Relaxed structures from a DFT study of Bi on Mg's site in MgO (Fm-3m)

They can include metastable forms and reference structures, such as a clean host or a free molecule. Learned potentials proposed many of the starting structures, and made any amorphous part.

A periodic cell (BiMg38O39, charge -3), relaxed in r2SCAN with forces of up to 0.39 eV/Å left:
78
Lattice="-6.306 4.204 6.306 -6.306 -6.306 4.204 6.306 4.204 6.306" pbc="T T T"
Mg -2.023 0.005 2.016
O -2.069 -2.08 2.088
O 0.024 -0.021 2.338
Mg -4.267 -4.259 4.142
O -4.058 1.964 4.146
O -4.202 -2.098 4.152
Mg -2.118 -2.115 4.174
Mg -4.126 -0.041 4.206
O -2.073 -0.047 4.21
Mg -2.047 2.029 4.206
O 0.007 2.127 4.195
Mg 2.079 2.09 4.206
Mg 0.003 0.011 4.253
Mg -6.305 -4.274 6.181
O -2.218 -2.178 6.177
O 0.065 0.086 6.219
O -4.227 -4.23 6.283
O -6.303 -2.111 6.32
Mg -4.221 -2.148 6.256
O -4.148 -0.091 6.306
Mg -4.144 1.993 6.327
O -2.008 2.007 6.298
Mg 0.018 2.091 6.289
O 2.093 2.113 6.286
Mg -1.989 4.171 6.334
O -0.002 4.195 6.323
Mg 1.994 4.203 6.321
Mg -6.278 -0.139 6.355
Mg -2.049 -0.084 6.372
O -6.179 1.694 6.535
O -3.799 3.916 6.618
O -0.536 -1.611 7.941
O -8.366 -2.132 8.388
Mg -6.311 -2.139 8.391
O -4.273 -2.121 8.373
Mg -2.267 -2.097 8.438
Mg -8.374 0.018 8.39
Mg -4.252 0.013 8.434
O -2.257 0.133 8.44
Mg -0.002 0.148 8.407
Mg -6.273 2.125 8.44
Mg -2.144 2.145 8.417
Mg 2.138 2.133 8.369
O 0.008 2.172 8.36
Mg 0.016 4.212 8.433
O 2.076 4.191 8.426
O -6.317 -0.097 8.5
O -4.221 2.07 8.516
Mg -4.224 4.175 8.47
O -2.004 4.227 8.504
O -2.437 -2.028 10.506
O -8.404 -0.025 10.49
Mg -6.319 0 10.527
Mg -2.116 0.007 10.476
O -0.139 0.395 10.485
O -6.314 2.068 10.54
Mg -4.205 2.099 10.538
O -2.158 2.184 10.533
Mg -0.01 2.239 10.479
O -4.183 4.212 10.545
Mg -2.111 4.227 10.545
O 0.032 4.207 10.525
Mg 0.062 6.217 10.524
O -2.14 6.288 10.503
O -4.271 0.025 10.555
Mg -6.324 2.096 12.544
Mg -8.427 -0.01 12.608
O -6.296 -0.01 12.63
Mg -4.176 -0.039 12.613
O -2.083 -0.008 12.596
O -4.189 2.084 12.62
Mg -2.075 2.078 12.578
Mg -4.177 4.234 12.615
O -2.088 4.172 12.616
Mg -1.952 6.403 12.598
O -4.115 4.304 14.642
Mg -4.052 2.049 14.652
Bi -6.054 2.04 16.286

A periodic cell (BiMg38O39, charge -2, atomic moments summing to 0.8 μB), relaxed in r2SCAN with forces of up to 0.17 eV/Å left:
78
Lattice="-6.306 4.204 6.306 -6.306 -6.306 4.204 6.306 4.204 6.306" pbc="T T T"
Mg -2.035 -0.009 2.025
O -2.099 -2.101 2.101
O 0.05 -0.044 2.363
O -4.084 2.001 4.139
Mg -4.213 -4.239 4.188
O -4.192 -2.087 4.169
Mg -2.115 -2.102 4.185
Mg -4.146 -0.022 4.198
O -2.083 -0.025 4.212
Mg -2.055 2.054 4.189
O 0.009 2.127 4.205
Mg 2.088 2.091 4.208
Mg 0.007 0.013 4.264
Mg -6.295 -4.269 6.214
O -2.194 -2.14 6.215
O 0.027 0.072 6.243
O -4.214 -4.215 6.304
O -6.306 -2.107 6.306
Mg -4.221 -2.13 6.262
Mg -6.286 -0.112 6.347
O -4.171 -0.051 6.301
Mg -2.087 -0.037 6.329
Mg -4.155 2.058 6.307
O -2.049 2.061 6.298
Mg 0.008 2.098 6.291
O 2.086 2.079 6.303
Mg -1.983 4.188 6.329
O 0.007 4.198 6.316
Mg 2.004 4.202 6.306
O -6.262 1.744 6.527
O -3.834 4.138 6.539
O -0.392 -1.742 8.016
O -8.368 -2.128 8.388
Mg -6.304 -2.129 8.385
O -4.266 -2.115 8.362
Mg -2.241 -2.085 8.376
Mg -8.384 -0.005 8.404
Mg -4.232 0.013 8.415
O -2.202 0.093 8.408
Mg -0.024 0.12 8.372
Mg -2.12 2.131 8.414
Mg 2.117 2.111 8.394
O 0.006 2.162 8.359
Mg 0.018 4.21 8.43
O 2.084 4.19 8.414
O -6.307 -0.078 8.482
Mg -6.288 2.098 8.465
O -4.198 2.093 8.456
Mg -4.189 4.189 8.474
O -2.019 4.215 8.489
O -0.037 0.334 10.44
O -2.424 -2.073 10.454
O -8.376 0.005 10.5
Mg -6.304 0.003 10.52
O -4.246 0.027 10.528
Mg -2.094 -0.007 10.471
O -6.304 2.072 10.539
Mg -4.194 2.101 10.521
O -2.13 2.147 10.522
Mg -0.001 2.204 10.484
Mg -2.098 4.215 10.542
O 0.026 4.198 10.523
Mg 0.049 6.234 10.494
O -2.116 6.292 10.505
O -4.17 4.204 10.554
Mg -6.329 2.101 12.535
Mg -8.415 -0.006 12.608
O -6.294 -0.01 12.617
Mg -4.173 -0.033 12.596
O -2.071 -0.018 12.576
O -4.197 2.078 12.619
Mg -2.086 2.075 12.589
Mg -4.193 4.198 12.624
O -2.108 4.167 12.623
Mg -2.069 6.325 12.612
Mg -4.098 2.046 14.689
O -4.166 4.211 14.695
Bi -6.156 1.983 16.468

A periodic cell (BiMg38O39, charge -2, atomic moments summing to 0.8 μB), relaxed in r2SCAN:
78
Lattice="-6.306 4.204 6.306 -6.306 -6.306 4.204 6.306 4.204 6.306" pbc="T T T"
O -2.15 -2.142 2.129
Mg -2.183 -0.018 2.166
O -0.189 -0.164 2.437
Mg -4.205 -4.2 4.174
O -4.182 -2.062 4.208
Mg -2.117 -2.094 4.205
Mg -4.226 0.018 4.239
O -4.209 2.098 4.198
Mg -2.105 2.102 4.205
O -0.006 2.116 4.199
Mg 2.089 2.097 4.199
O -2.17 0.011 4.269
Mg -0.024 0.01 4.288
Mg -6.313 -4.26 6.238
O -4.199 -4.199 6.305
O -6.299 -2.12 6.29
Mg -4.194 -2.12 6.297
O -2.109 -2.114 6.305
Mg -6.323 -0.119 6.337
O -4.199 -0.038 6.325
Mg -2.125 -0.014 6.321
O -0.015 0.046 6.263
Mg -4.223 2.114 6.309
O -2.083 2.077 6.306
Mg -0.01 2.099 6.29
O 2.053 2.067 6.29
Mg 1.979 4.196 6.314
Bi 6.297 4.201 6.301
O -6.34 1.739 6.477
O 3.835 4.172 6.473
O -8.345 -2.114 8.33
Mg 0.013 0.057 8.341
O -0.012 2.175 8.335
Mg -4.253 4.208 8.348
Mg -6.304 -2.13 8.374
O -4.225 -2.117 8.392
Mg -8.409 -0.011 8.403
Mg -4.218 -0.016 8.408
O -2.126 -0.002 8.398
O -4.196 2.1 8.409
Mg -2.105 2.114 8.399
Mg 2.088 2.11 8.404
O -2.097 4.215 8.414
Mg -0.018 4.228 8.433
Mg -2.069 -2.11 8.458
O -6.31 -0.077 8.472
Mg -6.334 2.041 8.466
O 2.024 4.212 8.477
O -10.157 -2.074 10.335
O 0.019 0.36 10.331
Mg -8.301 -2.097 10.493
O -6.314 -2.104 10.506
O -8.375 0.032 10.517
Mg -6.312 0 10.517
O -4.24 0.021 10.501
Mg -2.1 -0.016 10.498
O -6.307 2.053 10.545
Mg -4.197 2.112 10.486
O -2.123 2.137 10.482
Mg 0.001 2.218 10.47
O -4.212 4.212 10.502
Mg -2.128 4.218 10.51
O -0.023 4.218 10.517
O -2.124 6.298 10.502
Mg -0.01 6.358 10.569
Mg -6.297 2.089 12.519
O -4.151 2.087 12.538
Mg -8.412 0.001 12.608
O -6.317 -0.018 12.608
Mg -4.218 -0.004 12.602
O -2.113 0 12.609
Mg -2.095 2.081 12.568
Mg -4.205 4.193 12.603
O -2.139 4.161 12.599
Mg -2.116 6.298 12.633
O -6.13 2.263 14.371
Mg -4.137 2.117 14.64
O -4.17 4.24 14.678

A periodic cell (BiMg38O39, charge -2, net moment 1 μB), relaxed in HSE06 with forces of up to 0.44 eV/Å left:
78
Lattice="-6.306 4.204 6.306 -6.306 -6.306 4.204 6.306 4.204 6.306" pbc="T T T"
Mg -2.032 -0.009 2.022
O -2.099 -2.099 2.099
O 0.039 -0.033 2.341
O -4.072 1.991 4.135
Mg -4.212 -4.241 4.185
O -4.19 -2.089 4.169
Mg -2.114 -2.105 4.184
Mg -4.139 -0.027 4.197
O -2.079 -0.03 4.21
Mg -2.05 2.048 4.189
O 0.009 2.124 4.2
Mg 2.086 2.09 4.207
Mg 0.007 0.01 4.256
Mg -6.295 -4.272 6.211
O -2.196 -2.141 6.214
O 0.027 0.074 6.24
O -4.216 -4.215 6.301
O -6.306 -2.108 6.309
Mg -4.222 -2.129 6.265
O -4.17 -0.048 6.304
Mg -2.085 -0.037 6.332
Mg -4.154 2.055 6.309
O -2.052 2.062 6.3
Mg 0.009 2.098 6.288
O 2.089 2.08 6.302
Mg -1.985 4.188 6.332
O 0.006 4.197 6.318
Mg 2.006 4.2 6.31
Mg -6.287 -0.111 6.35
O -6.26 1.749 6.536
O -3.841 4.14 6.541
O -0.424 -1.706 8.014
O -8.374 -2.13 8.389
Mg -6.308 -2.131 8.387
O -4.267 -2.115 8.366
Mg -2.254 -2.084 8.38
Mg -8.383 -0.002 8.406
Mg -4.236 0.018 8.421
O -2.209 0.102 8.416
Mg -0.025 0.132 8.377
Mg -2.123 2.135 8.419
Mg 2.12 2.113 8.394
O 0.007 2.16 8.363
Mg 0.018 4.206 8.426
O 2.085 4.189 8.414
O -6.309 -0.078 8.486
Mg -6.289 2.108 8.463
O -4.199 2.097 8.462
Mg -4.198 4.191 8.469
O -2.02 4.215 8.488
O -2.416 -2.078 10.467
O -8.379 0.004 10.502
Mg -6.305 0.003 10.524
O -4.245 0.025 10.532
Mg -2.085 -0.015 10.475
O -0.028 0.325 10.455
O -6.303 2.074 10.538
Mg -4.193 2.098 10.528
O -2.129 2.147 10.526
Mg 0.002 2.206 10.491
Mg -2.103 4.215 10.541
O 0.027 4.205 10.524
Mg 0.055 6.223 10.482
O -2.117 6.291 10.505
O -4.174 4.204 10.551
Mg -6.332 2.107 12.54
Mg -8.418 -0.006 12.609
O -6.295 -0.007 12.626
Mg -4.17 -0.035 12.595
O -2.068 -0.019 12.576
O -4.196 2.08 12.626
Mg -2.082 2.077 12.587
Mg -4.196 4.201 12.626
O -2.11 4.168 12.625
Mg -2.066 6.324 12.61
Mg -4.089 2.039 14.68
O -4.165 4.213 14.698
Bi -6.124 1.945 16.398

A periodic cell (BiMg38O39, charge -3), relaxed in HSE06 with forces of up to 0.21 eV/Å left:
78
Lattice="-6.306 4.204 6.306 -6.306 -6.306 4.204 6.306 4.204 6.306" pbc="T T T"
Mg -2.037 0.005 2.03
O -2.064 -2.082 2.087
O 0.011 -0.006 2.283
Mg -4.277 -4.324 4.157
O -4.198 -2.088 4.153
Mg -2.12 -2.124 4.181
O -2.058 -0.053 4.21
Mg -4.103 -0.045 4.229
Mg 0.005 -0.004 4.229
O -4.04 1.959 4.169
Mg -2.035 2.012 4.217
O 0.006 2.127 4.185
Mg 2.065 2.068 4.203
Mg -6.309 -4.26 6.212
Mg -4.222 -2.152 6.25
O -2.238 -2.213 6.161
O 0.095 0.111 6.191
O -4.24 -4.245 6.277
O -6.299 -2.091 6.329
O -4.134 -0.087 6.321
Mg -4.126 2.021 6.338
O -2.018 2.029 6.315
Mg 0.019 2.091 6.286
O 2.092 2.11 6.295
Mg -1.986 4.171 6.338
O -0.001 4.19 6.324
Mg 1.983 4.205 6.331
Mg -6.264 -0.109 6.364
Mg -2.004 -0.127 6.449
O -6.146 1.74 6.529
O -3.834 4.032 6.516
O -0.661 -1.475 7.87
O -8.343 -2.13 8.387
Mg -6.304 -2.13 8.391
O -4.279 -2.128 8.381
Mg -8.37 0.023 8.398
Mg -4.253 0.028 8.44
Mg 0.045 0.176 8.433
Mg -6.275 2.14 8.433
Mg -2.138 2.147 8.436
Mg 2.151 2.135 8.384
O 0.012 2.166 8.374
Mg -4.235 4.177 8.425
Mg 0.015 4.194 8.428
O 2.068 4.194 8.444
Mg -2.302 -2.147 8.457
O -6.311 -0.079 8.494
O -2.294 0.184 8.496
O -4.218 2.115 8.493
O -2.017 4.212 8.481
O -8.386 -0.028 10.486
Mg -6.318 0.005 10.527
Mg -2.094 -0.006 10.488
O -0.077 0.365 10.534
O -6.307 2.074 10.541
Mg -4.198 2.1 10.533
O -2.139 2.178 10.546
Mg 0.006 2.222 10.5
O -4.189 4.196 10.53
Mg -2.127 4.216 10.539
O 0.026 4.189 10.528
Mg 0.071 6.143 10.477
O -2.186 6.256 10.48
O -2.461 -2.029 10.55
O -4.282 0.034 10.562
Mg -8.442 -0.019 12.598
O -6.297 -0.022 12.629
Mg -4.164 -0.039 12.617
O -2.082 -0.002 12.604
Mg -6.297 2.081 12.568
O -4.178 2.086 12.629
Mg -2.064 2.085 12.584
Mg -4.177 4.234 12.619
O -2.083 4.187 12.62
Mg -1.967 6.396 12.59
Mg -4.002 2.027 14.673
O -4.114 4.291 14.668
Bi -6.162 1.97 16.111

A periodic cell (BiMg38O39, charge -2, net moment 1 μB), relaxed in DD-RSH-CAM with forces of up to 0.12 eV/Å left:
78
Lattice="-6.306 4.204 6.306 -6.306 -6.306 4.204 6.306 4.204 6.306" pbc="T T T"
Mg -2.03 -0.008 2.021
O -2.094 -2.096 2.1
O 0.028 -0.023 2.339
O -4.048 1.97 4.129
Mg -4.213 -4.237 4.183
O -4.186 -2.087 4.167
Mg -2.112 -2.105 4.192
Mg -4.125 -0.035 4.197
O -2.075 -0.036 4.215
Mg -2.039 2.035 4.19
O 0.01 2.129 4.204
Mg 2.08 2.086 4.208
Mg 0.005 0.009 4.252
Mg -6.296 -4.268 6.212
O -2.208 -2.149 6.211
O 0.031 0.085 6.231
O -4.22 -4.217 6.297
O -6.302 -2.094 6.312
Mg -4.224 -2.126 6.264
O -4.166 -0.048 6.308
Mg -2.08 -0.042 6.345
Mg -4.135 2.039 6.321
O -2.048 2.06 6.306
Mg 0.007 2.098 6.287
O 2.086 2.081 6.304
Mg -1.992 4.186 6.339
O 0.003 4.195 6.321
Mg 2.007 4.199 6.316
Mg -6.281 -0.098 6.356
O -6.239 1.762 6.539
O -3.851 4.122 6.534
O -0.479 -1.647 8.01
O -8.359 -2.131 8.384
Mg -6.304 -2.128 8.389
O -4.269 -2.117 8.37
Mg -2.275 -2.085 8.388
Mg -8.377 0.004 8.407
Mg -4.241 0.024 8.431
O -2.235 0.126 8.428
Mg -0.029 0.155 8.382
Mg -2.132 2.137 8.429
Mg 2.125 2.115 8.395
O 0.005 2.157 8.365
Mg 0.014 4.191 8.419
O 2.078 4.186 8.416
O -6.308 -0.076 8.488
Mg -6.287 2.119 8.465
O -4.206 2.103 8.473
Mg -4.213 4.189 8.461
O -2.021 4.213 8.487
O -2.421 -2.076 10.48
O -8.379 0 10.503
Mg -6.308 0.005 10.526
O -4.254 0.027 10.539
Mg -2.088 -0.013 10.473
O -0.029 0.325 10.466
O -6.305 2.074 10.549
Mg -4.197 2.099 10.534
O -2.131 2.153 10.531
Mg 0.006 2.198 10.495
O -4.177 4.204 10.549
Mg -2.112 4.21 10.539
O 0.028 4.188 10.52
Mg 0.067 6.163 10.453
O -2.125 6.282 10.505
Mg -8.424 -0.007 12.611
O -6.296 -0.013 12.628
Mg -4.165 -0.042 12.593
O -2.065 -0.016 12.571
Mg -6.336 2.11 12.56
O -4.19 2.08 12.627
Mg -2.068 2.083 12.578
Mg -4.198 4.207 12.626
O -2.107 4.174 12.625
Mg -2.069 6.326 12.61
Mg -4.034 2.023 14.65
O -4.156 4.219 14.697
Bi -6.126 1.942 16.316

A periodic cell (BiMg38O39, charge -3), relaxed in DD-RSH-CAM:
78
Lattice="-6.306 4.204 6.306 -6.306 -6.306 4.204 6.306 4.204 6.306" pbc="T T T"
Mg -2.028 0.002 2.026
O -2.055 -2.08 2.085
O 0.011 -0.003 2.288
Mg -4.279 -4.309 4.149
O -4.198 -2.085 4.153
Mg -2.117 -2.122 4.186
O -2.055 -0.056 4.206
Mg -4.089 -0.049 4.232
Mg 0.004 -0.007 4.233
O -4.026 1.949 4.167
Mg -2.026 1.998 4.224
O 0.008 2.13 4.183
Mg 2.061 2.064 4.203
Mg -6.309 -4.26 6.211
O -2.249 -2.228 6.154
O 0.104 0.121 6.19
O -4.248 -4.252 6.267
Mg -4.221 -2.15 6.253
O -6.296 -2.083 6.331
O -4.136 -0.088 6.329
Mg -4.119 2.01 6.35
O -2.015 2.023 6.323
Mg 0.016 2.093 6.285
O 2.086 2.115 6.295
Mg -1.991 4.168 6.345
O -0.002 4.191 6.327
Mg 1.985 4.202 6.335
Mg -6.264 -0.103 6.37
Mg -1.995 -0.141 6.485
O -6.145 1.747 6.522
O -3.844 4.013 6.503
O -0.708 -1.429 7.856
O -8.334 -2.132 8.387
Mg -6.304 -2.126 8.393
O -4.281 -2.13 8.384
Mg -8.368 0.026 8.399
Mg 0.061 0.191 8.432
Mg -6.272 2.148 8.427
Mg -2.142 2.149 8.448
Mg 2.158 2.144 8.383
O 0.014 2.169 8.377
Mg -4.246 4.173 8.411
Mg 0.01 4.19 8.424
O 2.065 4.192 8.444
Mg -2.314 -2.164 8.465
O -6.307 -0.073 8.494
Mg -4.253 0.032 8.455
O -2.314 0.208 8.517
O -4.227 2.119 8.498
O -2.021 4.208 8.479
O -8.391 -0.032 10.483
Mg -6.323 0.006 10.529
Mg -2.09 -0.006 10.487
O -0.07 0.372 10.54
O -6.309 2.073 10.55
Mg -4.204 2.1 10.535
Mg 0.005 2.224 10.504
O -4.193 4.196 10.527
Mg -2.139 4.217 10.537
O 0.024 4.18 10.526
Mg 0.083 6.109 10.463
O -2.2 6.252 10.481
O -2.46 -2.036 10.551
O -4.29 0.031 10.57
O -2.144 2.187 10.554
Mg -8.451 -0.023 12.597
O -6.299 -0.025 12.63
Mg -4.159 -0.047 12.614
O -2.077 -0.007 12.599
Mg -6.298 2.08 12.584
O -4.173 2.083 12.625
Mg -2.057 2.087 12.582
Mg -4.177 4.243 12.621
O -2.084 4.191 12.62
Mg -1.963 6.393 12.588
Mg -3.968 1.997 14.651
O -4.105 4.319 14.667
Bi -6.146 1.979 16.037
